Calculated properties

[vdW-DF-cx] GaSe (I-4): formation energy = -0.42 eV per atom [measured: GaSe (P-6m2): formation enthalpy -159 kJ/mol, or -0.824 eV/atom (298 K)]
[r2SCAN] PdSc2O4 (No. 14): formation energy = -2.86 eV per atom
[r2SCAN] YHf3N5 (No. 63): formation energy = -1.81 eV per atom
[r2SCAN] La2MgIn (No. 216): formation energy = -0.40 eV per atom
[r²SCAN+rVV10] Sn2WO4 (Pbcn): formation energy = -1.64 eV per atom
[r2SCAN] Rh2Si (No. 62): formation energy = -0.75 eV per atom
[r2SCAN] ScZn2Ge3 (No. 191): formation energy = -0.04 eV per atom
[r2SCAN] MoNi4P (No. 12): formation energy = -0.25 eV per atom
[r2SCAN] Hf3In2Ga (No. 107): formation energy = -0.33 eV per atom
[PBEsol] Pd2NiIn (No. 225): formation energy = -0.29 eV per atom
[r2SCAN] NiAlGe2 (No. 166): formation energy = -0.29 eV per atom
[r2SCAN] Ba6Y2Al4O15 (C2): formation energy = -3.33 eV per atom